{"formula": "the aqueous cleavage of the Si-C bond of Si(OH)3-CH2SiH3 (a cluster model of SiC or SiCO) by F⁻", "case": "2 further explicit waters, etchant at 1 mol/L, associative path", "xc": "DLPNO-CCSD(T)/CBS//B3LYP-D4 plus ωB97M-V/SMD solvation", "remark": "this method missed its lab check", "ΔG(separated reactants → reactant complex) at 25 °C [kJ/mol]": 1.9, "Gibbs free energy change at 25 °C from the separated reactants to transition state 1 (Si-F bond-forming step) [kJ/mol]": 38.5, "Gibbs free energy change for forming the intermediate adduct from the separated reactants at 25 °C [kJ/mol]": 26.3, "ΔG(isolated reactants → transition state 2) for Si–C cleavage accompanied by H transfer at 25 °C [kJ/mol]": 115.1, "relative free energy of the product complex (PC) at 25 °C, with the sum of the isolated reactants set to zero [kJ/mol]": -62.9}
{"formula": "NbPtSi", "sg": "Pnma", "case": "short axis b, intermediate axis a, long axis c", "lab value": "a = 6.411, b = 3.817, c = 7.356 Å (powder XRD, on the paper's own axes)", "xc": "DFT (r2SCAN)", "lattice parameter along the a axis [angstrom]": 6.464, "b [angstrom]": 3.819, "unit-cell edge length c [angstrom]": 7.385}
{"formula": "adsorbed CNH2 on Ni–Si-terminated NiSi(010) (lattice constants ordered b < a < c)", "xc": "RPBE//rev-vdW-DF2", "remark": "the same calculation in rev-vdW-DF2 missed its lab check", "ΔEf (vs. CH4(g), NH3(g), H2(g)) [eV]": 1.90}
{"formula": "substitutional Nb on the Mo site of freestanding single-layer Janus MoSSe (2H phase)", "xc": "hybrid DFT (HSE06)", "remark": "not checked against measurements", "neutral formation energy from bcc Nb and bcc Mo [eV]": -0.44}
{"formula": "the reaction SiF(CH3)2* → SiFCH3* + CH3* on W(110)", "xc": "harmonic transition-state theory on RPBE//rev-vdW-DF2", "lg(k_fwd/s⁻¹) at 200 °C": 6.5, "lg(k_fwd/s⁻¹) at 300 °C": 7.6, "lg(k_fwd/s⁻¹) at 400 °C": 8.4, "log10 of the reverse rate constant in s⁻¹ at 300 °C, per site at unit coverages": 4.0}
{"formula": "Cu_3 cluster on H-terminated Si0.5Ge0.5(100)-(2×1) (one H per dimer atom)", "xc": "r²SCAN+rVV10", "remark": "this method missed its lab check; reactions weren't searched for, so a lower one may exist", "energy difference E(surface bonds broken) − E(lowest intact form) [eV]": -0.84}
{"formula": "bare Ru(0001)", "case": "reaction [C6H17N2Si]* + Hf(OtBu)4 → OtBu* + [C6H17N2Si]Hf(OtBu)3* (Hf(OtBu)4 = tetrakis(tert-butoxo)hafnium) at a full inhibitor layer of bis(dimethylamino)dimethylsilane (bound by SiMe2(NMe2)2 → SiC6H17N2* + ½ H2; 1.9 per nm²), 1.57 nm² cell, gas at 10 Pa", "xc": "transition-state theory on optB88-vdW//r²SCAN+rVV10", "remark": "not checked against measurements; a structure isn't fully relaxed; from a constrained structure, not a true saddle; with estimated vibrations", "lg(k/s⁻¹) for the reaction starting from the adsorbed state, 250 °C": -29.2}
{"formula": "splitting of surface-bound NO into adsorbed nitrogen and oxygen atoms on Si-terminated Mo3Si(110)", "xc": "harmonic transition-state theory on RPBE//rev-vdW-DF2", "remark": "the saddle has no imaginary mode on a rigid slab", "lg(k_fwd/s⁻¹) at 200 °C": 5.9, "lg(k_fwd/s⁻¹) at 300 °C": 6.9, "lg(k_fwd/s⁻¹) at 400 °C": 7.7, "log10 of the reverse rate constant in s⁻¹ at 300 °C, per site at unit coverages": -6.8}
{"formula": "decomposition of surface-bound CH3OH to surface-bound CH2OH and H on Mo(110) with 2.7 coadsorbed CH2CHCH2 per nm²", "case": "slab area 1.12 × 10⁻¹⁴ cm² per cell", "xc": "r²SCAN+rVV10//rev-vdW-DF2", "remark": "the same calculation in rev-vdW-DF2 missed its lab check on clean surfaces' barriers; any barrier to entering the layer is left out", "apparent activation energy relative to the gas-phase reactant [eV]": 0.12}
{"formula": "adsorbed Ru monomer on compressively strained Cu(110) (3%, biaxial)", "xc": "transition-state theory on PBEsol with r²SCAN+rVV10's prefactor", "remark": "not checked against measurements; the adatom is metastable, as it's lower once it enters or rearranges the surface", "per-path rate constant for hopping in the direction with the second-lowest barrier at 25 °C [s⁻¹]": 2.7e-26, "per-path rate constant for hopping in the direction with the second-lowest barrier at 100 °C [s⁻¹]": 1.3e-18, "per-path rate constant for hopping in the direction with the second-lowest barrier at 250 °C [s⁻¹]": 7.9e-10, "per-path rate constant for hopping in the direction with the second-lowest barrier at 400 °C [s⁻¹]": 5.7e-05}
{"formula": "gaseous BFBr2⁻", "case": "doublet, anion of: dibromofluoroborane", "xc": "ωB97X-D3(BJ)", "q_Hirshfeld(B) [e]": -0.10, "q_Hirshfeld(F) [e]": -0.23, "Hirshfeld atomic charge of each Br [e]": -0.33, "integrated spin density on the B atom (Hirshfeld partitioning)": 0.67, "integrated spin density on the F atom (Hirshfeld partitioning)": 0.07, "unpaired spin population on each bromine from Hirshfeld analysis": 0.13}
{"formula": "H-terminated Si(001)-(2×1) with one subsurface C atom directly below the reaction site", "case": "reaction PH3(g) + H* → PH2* + H2(g) (exchange with a surface group; the two bonds swap partners) at a surface Si atom, slab model with a 2.36 nm² lateral cell", "xc": "transition-state theory on ωB97M-V//r²SCAN+rVV10", "remark": "not checked against measurements", "log10 of the reaction rate per free site in s⁻¹ from the gas at 1 Torr and 400 °C": -13.4, "log10 of the reaction rate per free site in s⁻¹ from the gas at 1 Torr and 600 °C": -9.6, "log10 of the reaction rate per free site in s⁻¹ from the gas at 1 Torr and 800 °C": -7.2, "log10 of the reaction rate per free site in s⁻¹ from the gas at 1 Torr and 1000 °C": -5.5, "lg(k/s⁻¹), adsorbed state → TS, at 400 °C": -5.9}
{"formula": "zinc-blende InAs", "sg": "F-43m", "case": "interstitial Li, charge +1, no free-carrier scattering, 1e20 defects/cm³", "xc": "PBEsol (partly with r²SCAN force constants) + T-matrix and Boltzmann transport", "remark": "the same calculation in r2SCAN missed its lab check on dopants that give free carriers; the defect's scattering is probably a little low; the host's gap nearly or wholly closes in this functional", "LTC at 300 K with a 20 nm boundary MFP [W m⁻¹ K⁻¹]": 2.70, "LTC at 300 K with a 100 nm boundary MFP [W m⁻¹ K⁻¹]": 5.55, "LTC at 300 K with a 1000 nm boundary MFP [W m⁻¹ K⁻¹]": 11.0}
{"formula": "reaction VOCl3(g) + Si2H6(g) → VO(SiH3)Cl2(g) + SiH3Cl(g)", "xc": "ωB97X-D3(BJ)", "ΔS‡(298 K, 1 bar) relative to separated reactants on the singlet surface [J/(mol K)]": -168.9, "ΔE_ZPE (singlet TS minus separated reactants) [kJ/mol]": 8.1}
{"formula": "surface decomposition of AlH2Cl* to AlHCl* + H* on the Al termination of Al3Ta(110)", "xc": "r²SCAN+rVV10//rev-vdW-DF2", "remark": "the same calculation in rev-vdW-DF2 missed its lab check; the top lies below the separated reactants or products", "ETS − EIS, with the adsorbed reactant as initial state [eV]": 0.65, "apparent activation energy relative to the gas-phase reactant [eV]": -1.74}
{"formula": "fluorinated anatase TiO2(101), with 10.3 F per nm²", "case": "reaction Ti* + F* + Hhfac(g) → Ti(hfac)* + HF(g) at a top Ti atom (originally bonded to 4 O and 2 F), periodic surface cell, 1.16 nm² in area", "xc": "HSE06-D3(BJ)//r²SCAN+rVV10", "remark": "not checked against measurements", "reaction energy for uptake of the ligand [eV]": 0.25}